When Zr7Te6 (Immm) is calculated with r2SCAN+rVV10, the V/N is 23.9 A^3/atom.
In the lab, Zr3GeO8 (I-42m) shows a volume of 10.91 Å³/atom (diffraction). We ran r²SCAN on Zr3GeO8 (Fmm2, #42) and found that its V/N is 11.1 A^3/atom.
We ran r2SCAN+rVV10 on the rubidium mercury cadmium telluride Rb2HgCd2Te4 (Ibam, #72) and found that its V/N is 36.1 A^3/atom.
We ran r²SCAN on the barium palladium platinum silicide Ba4PdPt3Si4 (P1, #1) and found that its V/N is 25.8 A^3/atom.
Experimentally, In2Si2O7 (C2/m) has a volume of 11.89 Å³/atom (300 K, diffraction). When thortveitite-type indium disilicate is calculated with r²SCAN, the V/N is 12.0 A^3/atom.
When GdCu8Mg3SbSi4Te3Se12 (Pm) is calculated with r²SCAN, the V/N is 23.4 A^3/atom.
Experiment gives Ba3InRu2O9 (P63/mmc) a volume of 14.11 Å³/atom (diffraction). When the barium indium ruthenium oxide Ba3InRu2O9 (P63/mmc, #194) is calculated with r²SCAN, the V/N is 14.1 A^3/atom.
When CaBiO(PO4) (P21/c) is calculated with r²SCAN, the V/N is 14.8 A^3/atom.